compound & symmetry & system & theory & remark & result & experiment \\
\hline
monoclinic ZnCd$_{2}$Hg$_{3}$S$_{3}$Te$_{3}$ & Cm & - & r²SCAN+rVV10 & - & average volume per atom 28.8 Å^3/atom & - \\
rhombohedral perovskite lanthanum chromite & - & - & PBE & - & largest local magnetic moment (spin contribution) 2.755 Bohr magnetons & LaCrO3 (Pnma): ordered moment = 2.8 μB (powder, for Cr, neutron diffraction) \\
ZnNb2Se6 & P42/mnm & at 2 GPa & PBE & - & average volume per atom 23.2 Å^3/atom & - \\
ZrPtS$_{2}$Se$_{2}$ & - & sheet, uniaxially strained by +1.5% along a shortest lattice vector & PBEsol & - & m$_{e}$* 0.42 m₀ & - \\
monoclinic ordered Ta$_{0.4}$Nb$_{0.6}$N & C2/m & at 16 GPa & PBEsol & - & average volume per atom 10.1 Å^3/atom & - \\
monoclinic Ba$_{2}$SrTi$_{3}$O$_{9}$ & Cm & biaxially strained by +1% in the (001) plane, cell otherwise fixed & PBE+U & - & computed lowest direct bandgap 2.269 eV & - \\
monoclinic ordered Ta$_{0.5}$Nb$_{0.5}$VO$_{5}$ & Pm & - & vdW-DF-C09 & doubtful & m$_{e}$* 1.63 m₀ & - \\
orthorhombic PrCoInSn$_{3}$ & Cmmm & - & PBE & - & average volume per atom 24.5 Å^3/atom & - \\